DFT results

HSE06 gives Y3InO6 (space group R-3, no. 148) a calculated smallest direct gap of 5.37 eV. Experiment gives Y1.5In0.5O3 (alloy, Ia-3) a band gap of 4.7 eV (film, UV-vis transmission).
r²SCAN gives ScZr2N3 (space group I4/mmm, no. 139) a magnetic moment of 0.00 μB/atom.